{"compound": "MoNiGe2", "space_group": "P4mm", "method": "LDA", "V/N [Å3/atom]": 14.5}
{"compound": "CoCd2O3", "space_group": "Cc", "method": "GGA-PBEsol", "remark": "not the ground state", "V/N [Å3/atom]": 14.3}
{"compound": "Ag2Au2SnSb", "space_group": "P4mm", "method": "GGA-PBEsol", "V/N [Å3/atom]": 19.9}
{"compound": "CsInO2", "space_group": "R-3m", "method": "GGA-PBEsol", "V/N [Å3/atom]": 16.7}
{"compound": "ZnTe", "space_group": "P6422", "system": "+2.25% uniaxial strain along [0001]", "method": "LAK", "V/N [Å3/atom]": 27.8, "lab value": "unstrained ZnTe (F-43m): volume 28.08 Å³/atom (diffraction)"}
{"compound": "Mg2IrAl3", "space_group": "R-3m", "method": "r²SCAN", "V/N [Å3/atom]": 16.6}
{"compound": "Ir4P4Te3S", "space_group": "R3", "method": "HSE", "V/N [Å3/atom]": 17.5}
{"compound": "AlSe", "space_group": "Immm", "method": "HSE", "V/N [Å3/atom]": 19.9}